Formula	Space group	System	expt.	Functional	Remark	Result
HfVO4	P21	+3% biaxial strain in the (010) plane	-	PBE	-	largest V–ligand distance in the first coordination shell 2.176 Å; strain perpendicular to the (010) plane -3.094 %
TiSi₇C₈	P3m1	-	-	LDA	-	theoretical minimum direct band gap 1.422 eV
In₂GaN₃	Pm	-	-	PBEsol	-	shortest Ga–neighbor distance in the first coordination shell 1.957 Å; largest Ga–ligand distance in the first coordination shell 2.010 Å
SnGe	Imm2	-2% uniaxial deformation along [010]	-	PBEsol	-	volume per atom 28.3 Å³ per atom
rock salt zirconium nitride	-	-	bulk modulus 249 GPa (cubic rocksalt)	BLYP	-	B0 232 GPa
Ga₃AlAs₄	Fmm2	-	-	PBEsol	-	relative energy E_rel (reference: Pmm2 ordering) 0.426 meV atom⁻¹
FeNi₂Cu	R3m	-	-	PBEsol	-	Drude plasma energy ħω_p along the c axis 4.778 eV; ρ0λ averaged over transport directions 7.029 10⁻¹⁶ Ω m²; ρλ figure of merit for basal-plane transport 5.920 10⁻¹⁶ Ω m²; out-of-plane (c-axis) ρλ product 11.24 10⁻¹⁶ Ω m²
YGaAl2N4	C2/m	+0.5% uniaxial strain along [100]	-	PBEsol	-	volume per atom 10.2 Å³ per atom
Ge₂ZrTiO₆	Fm-3m	-	-	HSE06	-	theoretical bandgap energy 2.84 eV
W2MoSnS8	P-6m2	-	-	rev-vdW-DF2	-	volume per atom 19.0 Å³ per atom
InGaTe2	-	sheet	-	PBEsol	doubtful	electron affinity 4.03 eV
WTiMo₂Te₈	Cm	biaxial ε∥ = +1.5%, (100) plane	-	rev-vdW-DF2	-	cell parameter a 28.02 Å; lattice parameter b 3.623 Å; lattice parameter c 6.308 Å; density 7.688 g/cm3; mean NN distance 2.748 Å; shortest W–neighbor distance in the first coordination shell 2.751 Å
zirconium ditelluride	P-3m1	(0001) in-plane biaxial strain of +1.5%, no out-of-plane cell relaxation	-	PBE+D3(BJ)	-	mean NN distance 2.899 Å; shortest Zr–neighbor distance in the first coordination shell 2.899 Å; largest Zr–ligand distance in the first coordination shell 2.899 Å
Pd	Fm-3m	-3% biaxial strain in the (110) plane	-	PBE	-	average DOS within approximately ±0.2 eV of the Fermi level 2.051 states/eV per atom; average electron speed at the Fermi level 3.044 10⁵ m/s; mean biaxial stress (tension positive) -6.541 GPa
titanium orthosilicate	Pnc2	biaxial ε∥ = -1%, (001) plane	-	r2SCAN	-	average electron effective mass 2.22 m0
chromium tantalate	Cmmm	-	-	PBEsol	-	volume per atom 10.7 Å³ per atom
yttrium orthoaluminate	Imma	biaxial ε∥ = +2%, (001) plane	-	PBEsol	-	ΔE vs. the undeformed cell 8.614 meV atom⁻¹; mean biaxial stress (tension positive) 6.720 GPa
KNaH4N2	Pm	at 3 GPa	-	HSE06@PBE	-	theoretical minimum direct band gap 3.805 eV
Pb₄SSe₂Te	Pmm2	(001) in-plane biaxial strain of -4.5%, no out-of-plane cell relaxation	-	rev-vdW-DF2	-	ΔE vs. the undeformed cell 53.98 meV atom⁻¹; mean biaxial stress (tension positive) -7.427 GPa
MnFeNi₂	P4/mmm	biaxial ε∥ = -2%, (001) plane	-	r2SCAN	-	average DOS within approximately ±0.4 eV of the Fermi level 0.623 states/eV per atom; maximum atom-resolved spin moment 3.333 μB
Ga3AlN4	C2/m	on the lattice of Sc3AlN4	-	PBEsol	doubtful: the gap is so narrow that the bands may be inverted	average electron effective mass 0.23 m0
Li2TaNbO6	R-3	+2.4% uniaxial strain along [0001], other dimensions held	-	MACE-MPA-0 (machine-learned potential)	-	ΔE vs. the undeformed cell 4.928 meV atom⁻¹; stress along the uniaxial loading direction (positive for tension) 5.937 GPa
orthorhombic chromium vanadate	Cmcm	-1.5% uniaxial deformation along [001]	unstrained CrVO4 (Cmcm): volume 11.38 Å³/atom (diffraction)	PBE	-	volume per atom 11.8 Å³ per atom
Rb₃CoNiO₄	Cmcm	-	-	r2SCAN	-	maximum atom-resolved spin moment 1.620 μB
cadmium chromate	I4₁/amd	-	-	PBEsol	-	average electron effective mass 9.00 m0
ilmenite-type manganese metastannate	-	-	-	PBEsol	not the ground state; doubtful	average DOS within approximately ±0.2 eV of the Fermi level 0.036 states/eV per atom; spin polarization near the Fermi level 87.17 %
LaSi6	P4/nbm	-	-	PBEsol	-	average DOS within approximately ±0.4 eV of the Fermi level 0.464 states/eV per atom
tetrataenite (NiFe)	-	biaxial ε∥ = -1%, (001) plane	unstrained Fe0.5Ni0.5 (alloy, Fm-3m): ordered moment 2.54 μB (single crystal, for Fe, 300 K, disordered, neutron scattering)	LDA	-	average DOS within approximately ±0.2 eV of the Fermi level 0.693 states/eV per atom; average electron speed at the Fermi level 4.109 10⁵ m/s; spin polarization near the Fermi level -16.91 %; maximum atom-resolved spin moment 2.375 μB
Ga2Al2GeO8	C2/m	+0.5% uniaxial strain along [010]	-	PBEsol	-	volume per atom 10.4 Å³ per atom
arsenic triiodide	R-3	-	-	r²SCAN+D3(BJ)	doubtful	mean NN distance 2.669 Å; shortest As–neighbor distance in the first coordination shell 2.669 Å; largest As–ligand distance in the first coordination shell 3.211 Å
PtNi₃SiGe₃	Pm	-	-	SevenNet-l3i5 (machine-learned potential)	-	Hill shear modulus 40.28 GPa; E_Hill 110.8 GPa
VPtSe₂Te₂	P3m1	-	-	rev-vdW-DF2	-	magnetic moment per atom 0.23 μ_B/atom